Compound, Space group, System, Method, Remark, Result, measured
BaAuP, I-4m2, -, PBEsol, -, average DOS within approximately ±0.2 eV of the Fermi level 0.163 states/eV per atom; GH 31.20 GPa; Young's modulus (Voigt–Reuss–Hill average) 81.03 GPa; C11 107.6 GPa; C12 45.63 GPa; C13 40.91 GPa, -
Mg₂AgAuS₄, "Cmmm, orthorhombic", -, MACE-MPA-0 (machine-learned potential), without LO-TO splitting, highest Γ-point phonon frequency 361 cm⁻¹, -
Pb₆CdTe₇, "I4/mmm, tetragonal", -, r2SCAN, -, effective mass of electrons 0.19 m_0, -
chalcopyrite zinc tin diarsenide, -, uniaxial strain ∥ [110]: +0.8%, HSE06, -, calculated smallest direct gap 0.657 eV; strain energy 0.441 meV per atom; stress along the uniaxial loading direction (positive for tension) 0.734 GPa, "unstrained ZnSnAs2 (I-42d): band gap 0.7 eV (polycrystal, thermal gap from Arrhenius slope of high-temperature conductivity)"
UOS, P4/nmm, -, r2SCAN, doubtful, Debye temperature (elastic) 349.2 K, -
AlAu₃O₆, "C2/m, monoclinic", uniaxial strain ∥ [010]: +1%, DD-r²SCANH, -, calculated VBM–CBM gap 2.27 eV, -
KRuO₃, "P2₁/c, monoclinic", -, optPBE-vdW, doubtful: the gap is so narrow that the bands may be inverted, effective mass of electrons 4.63 m_0, -
gadolinium dicarbide, "C2/c, monoclinic", -, PBEsol, -, volume 14.0 Å^3/atom, -
BaCaFeN₂, "C2/m, monoclinic", -, PET-OMat-S (machine-learned potential), -, GH 24.64 GPa; Young's modulus (Voigt–Reuss–Hill average) 63.57 GPa; Poisson's ratio (Voigt–Reuss–Hill average) 0.290; longitudinal sound speed in the polycrystalline material 4.354 km/s; polycrystalline transverse sound velocity 2.368 km/s; Debye temperature (elastic) 291.0 K, -
MgCu₂WN₄, "I-42m, tetragonal", -, TPSS, -, average DOS within approximately ±0.2 eV of the Fermi level 0.649 states/eV per atom, -
In₅Ga₃Se₇S, "P3m1, trigonal", (0001)-plane biaxial strain: +2.4%, MACE-MPA-0+D3(BJ) (machine-learned potential), -, volume 28.8 Å^3/atom, -
C24H22N2O4, P-1, -, r²SCAN+D3(BJ), -, softest optical mode frequency at q = 0 (negative if unstable) 24.34 cm⁻¹, -
InGaTa₂O₈, "Cm, monoclinic", -, PET-OMat-S (machine-learned potential), without LO-TO splitting, highest Γ-point phonon frequency 909 cm⁻¹, -
rubidium ferrate(VI), "Cmcm, orthorhombic", -, PET-OMat-S (machine-learned potential), -, softest optical mode frequency at q = 0 (negative if unstable) -155.1 cm⁻¹, -
Cr₃HfCN₃, "P4/mmm, tetragonal", -, PET-OMat-S (machine-learned potential), -, bulk modulus B 218 GPa, -
SnIn₂GeP₄, "Fmm2, orthorhombic", -, PBEsol, -, ΔHf -0.03 eV/atom, -
ZnAs₂Te, "R3m, rhombohedral", (0001)-plane biaxial strain: +1%, r²SCAN+D4, -, volume 25.3 Å^3/atom, -
NiWAs₂, "P6₃/mmc, hexagonal", -, r2SCAN, -, average DOS within approximately ±0.2 eV of the Fermi level 0.300 states/eV per atom; GH 93.10 GPa; Young's modulus (Voigt–Reuss–Hill average) 236.8 GPa; C11 262.7 GPa; C12 110.2 GPa; C13 130.4 GPa, -
Na2SrMnP2O8, P-3m1, on the lattice of Na2BaMnP2O8, revTPSS, -, net spin moment 0.36 μ_B/atom, -
TiGeSe, "P4/nmm, tetragonal", uniaxial strain ∥ [100]: +0.5%, BEEF-vdW, -, calculated VBM–CBM gap 0.00 eV, -
V₄Pt, "Fmmm, orthorhombic", external pressure of 12 GPa, PBEsol, -, calculated VBM–CBM gap 0.00 eV, -
C₈H₉IN₂O₃, "P-1, triclinic", -, rVV10, -, ΔHf -0.39 eV/atom, -
silver monofluoride, -, "2D sheet, biaxially strained in plane by -1%", HSE06, -, electron affinity (EA) 5.41 eV, -
MnFe₃, "P6₃/mmc, hexagonal", -, PBEsol, doubtful, ΔHf -0.07 eV/atom, -